Calculated properties

| compound | space group | case | functional | remark | result | experiment |
|---|---|---|---|---|---|---|
| In3P2As | P-3m1 | neutral P interstitial, 24-atom cell, from the pure elements | PET-MAD-S 1.6 (machine-learned potential) | - | formation energy 0.99 eV | - |
| RuCoNiAl | F-43m | - | PBEsol | - | density of states N(E) averaged over approximately E_F ± 0.2 eV 1.007 states/eV per atom; avg. Fermi velocity v_F 1.892 10⁵ m/s; spin polarization near the Fermi level 12.36 %; max. atomic spin moment m_s 1.086 μ_B | - |
| zinc-blende AlP | F-43m | (110) surface, 3.8 Å film | PBE | - | E_vac − E_VBM 6.04 eV | - |
| GeSi8C3 | P3m1 | neutral point defect V_Si (site 6 of 8), 36-atom cell | PBEsol | - | largest displacement magnitude among host-lattice atoms 0.411 Å | - |
| La2YScO6 | Cm | - | LDA | - | electron effective mass m* 1.58 mₑ | - |
| Li2ZnGe | F-43m | - | MACE-MPA-0 (machine-learned potential) | - | V/N 14.6 Å³ per atom | volume = 14.28 Å³/atom (diffraction) |
| Cs5AgSe3 | P-62m | - | PET-OMAD-S+D3(BJ) (machine-learned potential) | - | formation enthalpy -0.89 eV per atom | - |
| Co2Ni3Al5 | Cmmm | - | LDA | - | density of states N(E) averaged over approximately E_F ± 0.4 eV 0.493 states/eV per atom | - |
| epsilon-FeSi-type nickel monosilicide | - | point defect Al_Ni, 25% Al | PBE | - | lattice constant a 4.730 Å; avg. dopant–NN distance (7 neighbors) 2.538 Å; volume change per atom 10.89 % | - |
| InGa3Te2Se2 | P3m1 | Sn substituting for In, 25% Sn | PBE+D3(BJ) | doubtful: the moment doesn't fit the electron count, so bands are partly filled on this k-mesh | net μ_spin per cell 0.666 μ_B; max. atomic spin moment m_s 0.077 μ_B | - |
| alpha-quartz silica (0001) surface | - | 11.0 Å film | PBEsol+D3(BJ) | - | CBM depth below vacuum 4.73 eV | SiO2 (phase not stated): electron affinity = 0.9 eV |
| Ti2NiSn | Ama2 | (100) surface, 4.6 Å film | PBE | - | electronic density of states at the Fermi level N(E_F) 1.461 states/eV per atom | - |
| Hf3S4Se2 | Cm | atomically thin sheet, 2 layers | PBE+D3(BJ) | - | E_vac − E_VBM 5.87 eV | - |
| Sc2InGaO6 | R3 | neutral point defect V_O (site 1 of 2), 40-atom cell | HSE06 | - | calculated maximum gap around the Fermi energy 3.204 eV; calculated energy of the lowest unoccupied state relative to the highest occupied state 3.204 eV | - |
| MnFe | Pm-3m | - | LDA | - | magnetic moment per atom 1.44 μ_B/atom | - |
| InGaAlP3 | Imm2 | - | PBEsol | - | lattice constant a 3.943 Å; b-axis lattice constant 3.951 Å; c 16.82 Å | - |
| InAlPSb (11-20) surface | R3m | 10.7 Å film | r2SCAN | - | calculated E_g^dir 1.152 eV | - |
| hexagonal diamond Si | P63/mmc | Sb substituting for Si, 1 in 36 | PBE | - | lattice constant a 3.880 Å; c 6.361 Å; avg. dopant–NN distance (4 neighbors) 2.588 Å; volume change per atom 1.488 % | - |
| ZrTiSi4 (010) surface | Amm2 | 5.4 Å film | LDA | doubtful: it includes the strain energy of another functional's geometry | E_surf 2.40 J m-2 | - |
| WC-type niobium nitride (11-20) surface | P-6m2 | 4.4 Å film | PBEsol | - | E_surf 3.24 J m-2 | - |
| Hf6CN5 | P2/m | point defect Sb_Hf (site 2 of 4), 8.33% Sb | revTPSS | - | density of states N(E) averaged over approximately E_F ± 0.4 eV 0.264 states/eV per atom | - |
| Ga2TeSe | R3m | sheet, 2 layers | HSE06@PBE | doubtful | CBM depth below vacuum 3.59 eV | - |
| WMoS4 | Cmmm | - | PBE | - | density of states N(E) averaged over approximately E_F ± 0.4 eV 0.610 states/eV per atom | - |
| Pb2HfZrO6 | R3m | neutral point defect V_O (3-fold site), 30-atom cell, from the pure elements | PBE | - | formation energy 5.01 eV | - |
| LaFeGe3 (100) surface | I4mm | 6.5 Å film | PBEsol | - | E_surf 1.30 J m-2 | - |
| HfTaCN | R3m | neutral point defect Hf_Ta, 28-atom cell, from the pure elements | PBEsol | - | formation energy -1.19 eV | - |
| W2MoSi6 | C222 | - | PET-OMat-S (machine-learned potential) | - | V/N 13.6 Å³ per atom | - |
| ottemannite tin sesquisulfide (010) surface | Pnma | 3.8 Å film | PBE | doubtful: it includes the strain energy of another functional's geometry | E_surf 0.20 J m-2 | - |
| In3GaO6 | R3 | - | PBE | doubtful | total (electronic + ionic) dielectric constant 14.8 | - |
| Ge | Ia-3 | - | AM05 | - | density of states N(E) averaged over approximately E_F ± 0.4 eV 0.209 states/eV per atom | - |
| HfZrTiN3 | P3m1 | point defect O_N (next to 3 Hf and 3 Zr), 1 in 12 | PBEsol | doubtful: it includes the strain energy of another functional's geometry | substitutional energy -1.06 eV | - |
| silver nitrite (AgNO2) | Imm2 | neutral point defect V_N, 32-atom cell | rev-vdW-DF2 | - | net μ_spin per cell 1 μ_B; max. atomic spin moment m_s 0.396 μ_B | - |